LiSbTe2 (space group P-3m1) was studied in MACE-MPA-0 (machine-learned potential) (remark: without LO-TO splitting), where its highest optical phonon frequency at Γ equals 199 cm-1.
Within optB88-vdW, ZrTa3Si2 (space group Pmc21) (-1.5% biaxial strain in the (001) plane) is found to have an average DOS within approximately ±0.4 eV of the Fermi level of 0.592 states/eV per atom.
Within DFT (PBEsol), B2 ClCs ((111) plane strained biaxially by -1%) is found to have a volume of 33.2 Å^3/atom. When unstrained ClCs (Pm-3m) is measured, the volume is 35.04 Å³/atom (diffraction).
Within PET-OMat-S (machine-learned potential), Al₂GaN₃ (space group #186) is found to have a ΔE_f of -1.14 eV/atom.
ordered Ga₀.₇₅In₀.₂₅Sb (space group #160) was studied in DFT (PBEsol) (remark: doubtful: the cell isn't fully relaxed), where its K_0 equals 44 GPa.
Within MACE-MPA-0 (machine-learned potential), B₄FeNi₃ (space group #6) (applied [010]–[001] shear of +5.4%) is found to have a strain energy per atom of 10.37 meV/atom and a τ_shear of 7.738 GPa.
Within DFT (PBEsol), LaO₇ScSi₂ (space group #5) (under 4 GPa pressure) is found to have a volume of 12.3 Å^3/atom.
Mg₂O₄Sn (space group #55) was studied in DFT (PBE), where its volume equals 11.5 Å^3/atom.
Within DFT (PBE), B₄FeSc (space group #55) is found to have a largest on-site spin moment of 0.000 μB.
Co2NCl (space group P3m1) was studied in DFT (PBEsol), where its average DOS within approximately ±0.2 eV of the Fermi level equals 0.979 states/eV per atom, its average Fermi velocity equals 1.459 10⁵ m/s, its spin polarization around the Fermi energy equals -37.63 % and its largest on-site spin moment equals 1.601 μB.
rock-salt NV was studied in DFT (PBE) (remark: without LO-TO splitting), where its highest optical phonon frequency at Γ equals 362 cm-1.
Within DFT (PBEsol), Co3Ni3GeSi2 (space group Pm) (on the lattice of Pd3Ni3GeSi2) is found to have a magnetization M of 0.29 μ_B/atom.
Within HSE06@PBE, Si5P6O25 (space group R-3) (+2.4% biaxial strain in the (0001) plane) is found to have a calculated bandgap of 7.38 eV.
K3BiNb2O9 (space group P4mm) (+2.4% biaxial strain in the (001) plane) was studied in rSCAN, where its average DOS within approximately ±0.4 eV of the Fermi level equals 0.164 states/eV per atom.
FeTaSe4 (space group P-6m2) was studied in DFT-LDA, where its calculated bandgap equals 0.00 eV.
Within DFT (PBEsol), GePtSi (space group #119) is found to have a ΔE_f of -0.08 eV/atom.
Within PET-OMat-S (machine-learned potential), GeHfRh (space group #189) ((101̄0) plane strained biaxially by +1.5%) is found to have a strain energy per atom of 5.785 meV/atom and a mean in-plane stress σ_∥ (positive = tensile) of 3.634 GPa.
Within DFT-LDA, Sr2TiIrO6 (space group P4/mmm) is found to have a K_0 of 214 GPa.
Within DFT (PBE), anatase-type O₂Zr (space group #141) is found to have a volume of 14.6 Å^3/atom. Experimentally, O2Zr (P21/c) has a volume of 11.70 Å³/atom (diffraction).
C₃NbTaTi (space group #164) (P3̄m1-type order, 33% pairs of dissimilar atoms) was studied in DFT (PBEsol) (remark: doubtful: it includes the strain energy of another functional's geometry), where its ΔE_f equals -0.77 eV/atom.
Co₂RhRu (space group #166) was studied in DFT (PBEsol), where its ΔE_f equals 0.14 eV/atom.
Within DFT (PBEsol), CuPt-ordered In₀.₅Ga₀.₅P (with the lattice vectors of InAlP₂) is found to have an average nearest-neighbor distance of 2.405 Å and a ⟨d_NN⟩ (Ga site, 4-fold coordination) of 2.406 Å.
Within DFT-LDA, Si3Ge5 (space group Cm) (+1% biaxial strain in the (001) plane) is found to have a volume of 21.2 Å^3/atom.
Within PBE+D3(BJ), AsClMg₂ (space group #156) ((0001) plane strained biaxially by -2.4%) is found to have a strain energy per atom of 9.312 meV/atom and a mean in-plane stress σ_∥ (positive = tensile) of -2.822 GPa.